Calculated properties

formula  symmetry  case  method  remark  result  experimental value
BeAs₂  C2/c  P incorporated on the As sublattice (site 2 of 5), 1 in 16  GW (G0W0 from PBE)  -  calculated widest gap near the Fermi level 0.936 eV; calculated gap between filled and empty levels 0.936 eV  -
CaZnSbH  P3m1  neutral Zn on the Ca site, 36-atom cell  LC-ωPBE  -  calculated widest gap near the Fermi level 4.528 eV; calculated gap between filled and empty levels 4.528 eV  -
zinc-blende ZnO  -  -  SCAN0  -  calculated widest gap near the Fermi level 3.337 eV; calculated gap between filled and empty levels 3.337 eV  band gap 3.27 eV (zinc blende)
Bi4Si3O12  I-43d  Re substituting for Bi, 1 in 8  HSE06  -  calculated widest gap near the Fermi level 2.034 eV; calculated gap between filled and empty levels 2.034 eV; net spin moment of the cell 2 μB  undoped Bi4Si3O12 (I-43d): optical gap 4.35 eV (single crystal, transmission cut-off wavelength)
CuHg₂GaTe₄  I-42m  -  HSE06  -  calculated widest gap near the Fermi level 0.593 eV; calculated gap between filled and empty levels 0.593 eV  -
2H-YCuO₂  P6₃/mmc  Ir incorporated on the Cu sublattice, 12.5% Ir  HSE06  -  calculated widest gap near the Fermi level 2.240 eV; calculated gap between filled and empty levels 2.240 eV; net spin moment of the cell 2 μB  undoped YCuO2 (phase not stated): optical gap 3.5 eV
Pb₃SnSe₄  Cmmm  -  HSE06  -  calculated widest gap near the Fermi level 0.249 eV; calculated gap between filled and empty levels 0.249 eV  -
NbVO₅  Pmn2₁  Hf incorporated on the Nb sublattice, 25% Hf  HISS  -  calculated widest gap near the Fermi level 3.929 eV; calculated gap between filled and empty levels 3.929 eV; net spin moment of the cell 1 μB; largest spin moment on one atom 0.869 μB  -
TiSiC2  P-4m2  -  MS2  -  calculated widest gap near the Fermi level 0.486 eV; calculated gap between filled and empty levels 0.486 eV  -
MgCd2Se3  Cm  neutral Se vacancy (site 6 of 6), 24-atom cell  DSH  -  calculated widest gap near the Fermi level 2.177 eV; calculated gap between filled and empty levels 2.177 eV  -
wurtz-stannite Li₂CdGeS₄  -  neutral Li on the Ge site, 32-atom cell  HSE06  -  calculated widest gap near the Fermi level 1.084 eV; calculated gap between filled and empty levels 1.084 eV; net spin moment of the cell 1 μB; largest spin moment on one atom 0.236 μB  undoped Li2CdGeS4 (Pmn21): band gap 3.1 eV
Ba2H3Br  P-3m1  O substituting for H (12-fold site), 16.7% O  LDA (VWN)  doubtful: the moment doesn't fit the electron count, so bands are partly filled on this k-mesh  calculated widest gap near the Fermi level 2.273 eV; calculated gap between filled and empty levels 0.000 eV  -